Formula; Symmetry; Case; lab value; Method; Result
Zn5S2SeTe2; C222, orthorhombic; -; -; MACE-MPA-0 (machine-learned potential); incompressibility 52 GPa
fcc aluminum; -; -; volume 16.41 Å³/atom (diffraction); EAM (force field); volume 16.4 Å3/atom
Ge4SSe3; Pm, monoclinic; ε_biax = +1.2% in the (001) plane; -; rev-vdW-DF2; "cell length a 8.830 Å; length of lattice vector b 3.885 Å; length of lattice vector c 10.85 Å; theoretical density 4.990 g/cc; average nearest-neighbor distance 2.547 Å; minimum first-shell coordination distance d_min of Se 2.573 Å"
thallium gallium telluride; I4/mcm, tetragonal; -4.5% axial strain in the [001] direction; unstrained TlGaTe2 (I4/mcm): band gap 0.84 eV (thermal gap from electrical transport); GW (G0W0@PBEsol); calculated E_g 0.62 eV
WRu2Co; P4/mmm; -; -; GGA-PBE; wavenumber of the lowest-lying optical phonon at the Brillouin zone centre (negative if imaginary) 114.2 cm^-1
AlGa2As3; I-4m2, tetragonal; lattice fixed to that of AlGa2P3; -; HSE06@PBE; calculated lowest direct band-gap energy E_dir 2.132 eV
LuFeO3; Cc, monoclinic; -; LuFeO3 (orthoferrite, Pnma): saturation moment per atom 0.0108 μB (in a saturating field, weak ferromagnetic moment of canted antiferromagnet); PBE+U; magnetic moment 0.00 Bohr magnetons per atom
Sn3GeSi2N8; Pm, monoclinic; P = 6 GPa; -; r²SCAN; "length of lattice vector b 3.136 Å; average nearest-neighbor distance 1.827 Å; distance from Si to its farthest first-shell neighbor 1.811 Å"
InBr; Cmcm; +2% uniaxial strain along [100], other dimensions held; -; LDA; wavenumber of the lowest-lying optical phonon at the Brillouin zone centre (negative if imaginary) 22.13 cm^-1
HfTiO2; P-6; -; -; GGA-PBE; volume 11.6 Å3/atom
Sn3Ge4Te7; C2/m; +3% biaxial strain in the (010) plane; -; PET-MAD-S 1.6 (machine-learned potential); "strain energy per atom 11.65 meV atom⁻¹; average in-plane stress (tensile positive) 1.955 GPa"
FeB-type titanium monosilicide; -; +3% axial strain in the [001] direction; -; r²SCAN; "DOS within ~0.2 eV of E_F 0.306 states/eV per atom; strain energy per atom 11.49 meV atom⁻¹; applied uniaxial stress (σ > 0 for tension) 7.999 GPa"